## Cd3HgTe4 [P-43m]
revTPSS results
HgTe–CdTe mixing energy (F-43m endmembers as reference): 3.236 meV/atom

## TaNO [C2/m], (001) surface, 19.2 Å film
DFT (r2SCAN) results
electron affinity (EA): 4.3 eV

## ruthenium, (10-10)-oriented film, approximately 9 Å thick, with Ni on the outermost Ru sites
DFT (LDA) results
calculated VBM–CBM gap: 0.0 eV

## HfZrNbTe6, I substituting for Te (next to 1 Hf and 2 Zr) in a sheet, 1 in 18
DFT-PBEsol results
remark: doubtful
energy of substitution: -0.4 eV

## B2CTe [R3m], sheet, 2 layers
DFT-PBEsol results
calculated VBM–CBM gap: 0.0 eV

## Al4AsP3 [R3m]
hybrid DFT (HSE06) results
calculated VBM–CBM gap: 2.0 eV

## O4PbSn3, neutral Pb vacancy (VPb) in a sheet, supercell of 32 atoms
PBE+D3(BJ) results
remark: doubtful
electron affinity (EA): 4.3 eV

## WMoGe2Si2 [C2/m]
DFT-PBEsol results
lowest zone-center optical phonon frequency (negative if imaginary): 133.0 cm^-1

## cotunnite (PbCl2) [Pnma], (100) surface, 15.1 Å film
HSE06@PBE results
ionization potential: 6.4 eV

## LiIO3 [P63], N substituting for O, 16.7% N
DFT-PBEsol results
lattice constant a: 5.399 Å
lattice parameter c: 4.936 Å
average distance from the dopant site to its 3 nearest neighbors: 2.090 Å
volumetric strain based on volume per atom: -1.203 %

## Ag2Li(0001) slab [P-3m1], 20.5 Å thick film
DFT-PBEsol results
remark: doubtful: it includes the strain energy of another functional's geometry
specific surface energy: 0.8 J/m2

## tin carbide [P6_3mc], N-on-C substitution (NC) (site 2 of 3), 1 out of 24
r2SCAN+D3(BJ) results
remark: doubtful: it includes the strain energy of another functional's geometry
energy of substitution: -0.3 eV

## GeSiW [Cmcm], As-on-Si substitution (AsSi), 1 out of 12
vdW-DF-cx results
remark: doubtful: it includes the strain energy of another functional's geometry
energy of substitution: 1.1 eV

## SiSe2 [Ibam], Cl substituting for Se, 25% Cl
r2SCAN+rVV10 results
remark: doubtful
calculated maximum bandgap in the neighbourhood of the Fermi energy: 0.962 eV
measured: undoped SiSe2 (phase not stated): band gap = 2.4 eV

## CN5Ta4W2 [Pm], S-on-N substitution (SN) (site 5 of 5), 1 out of 10
DFT-PBEsol results
energy of substitution: 2.9 eV

## zinc metaphosphate(0 0 1) slab [C2/c], 9.5 Å thick film
vdW-DF-cx results
remark: doubtful: it includes the strain energy of another functional's geometry
specific surface energy: 1.2 J/m2

## iron selenide, nanosheet
DFT (r2SCAN) results
remark: doubtful
density of states N(E) averaged over approximately EF ± 0.4 eV: 0.703 states/eV per atom

## tetragonal cesium bifluoride
DFT (LDA) results
calculated VBM–CBM gap: 6.4 eV

## Al2LiPd [Fm-3m], Ag-on-Li substitution (AgLi), 1 out of 8
BLYP results
density of states N(E) averaged over approximately EF ± 0.4 eV: 0.225 states/eV per atom

## HfZrGe2O8 [I-4], Bi substituting for Ge (site 1 of 2), 1 in 4
DFT-PBE results
M_tot per cell: 0.951 μB
maximum local spin moment: 0.175 μB

## GeSbScSe3Te [Pm]
rev-vdW-DF2 results
remark: doubtful
density of states N(E) averaged over approximately EF ± 0.4 eV: 0.115 states/eV per atom

## PSnSr, (100)-oriented film, film thickness ~9 Å, plane indexed on the ordered lattice, Sb replacing the outermost Sn atoms
DFT-PBEsol results
average nearest-neighbor distance ⟨dNN⟩: 2.637 Å
thickness d from the bottommost to the topmost atom: 6.499 Å
distance from a substituted site to the nearest host atom in the film: 2.423 Å

## Pb2SSe [P3m1], (11-20) surface, 10.4 Å film
hybrid DFT (HSE06) results
calculated VBM–CBM gap: 0.9 eV
measured: bulk PbS0.5Se0.5 (alloy, Fm-3m): band gap = 0.33 eV (300 K)

## rhodium, (111)-oriented film, approximately 9 Å thick, with Cu on the outermost Rh sites
SCAN results
work function φ: 4.7 eV

## Ga2SSe [P6_3mc], nanosheet, 2-layer
r2SCAN+D3(BJ) results
electron effective mass: 0.44 m₀

## PbCdS2 [Pmn21], (100) surface, 7.7 Å film
DFT (LDA) results
ionization potential: 5.5 eV

## alpha-cristobalite GeO2 [P41212], (001) surface, 9.1 Å film
DFT-PBEsol results
electron affinity (EA): 6.1 eV

## In3GaN3As [P3m1], (11-20) surface, 5.4 Å film
r2SCAN+rVV10 results
electron affinity (EA): 4.7 eV

## Cd2ClP3(0 0 1) slab [C2/c], 3.8 Å thick film
DFT-PBEsol results
remark: doubtful: it includes the strain energy of another functional's geometry
specific surface energy: 0.5 J/m2

## ClGaTe [Pnnm], nanosheet, 2-layer
PET-MAD-S 1.6+D3(BJ) (machine-learned potential) results
cleaving energy: 0.2 J/m2

## Ru2Sc [P6_3/mmc], neutral Ru vacancy (VRu) (site 2 of 2), supercell of 36 atoms
DFT-PBE results
mean radial displacement of the defect's first coordination shell (positive outward): -0.027 Å
max. displacement of host atoms: 0.031 Å

## MgO2Sn [Pm], Ga-on-Mg substitution (GaMg) (site 2 of 3), 1 out of 6
r2SCAN+D3(BJ) results
lattice constant a: 6.150 Å
cell parameter along the b axis: 3.985 Å
lattice parameter c: 8.111 Å
average distance from the dopant site to its 4 nearest neighbors: 1.928 Å
volumetric strain based on volume per atom: -2.739 %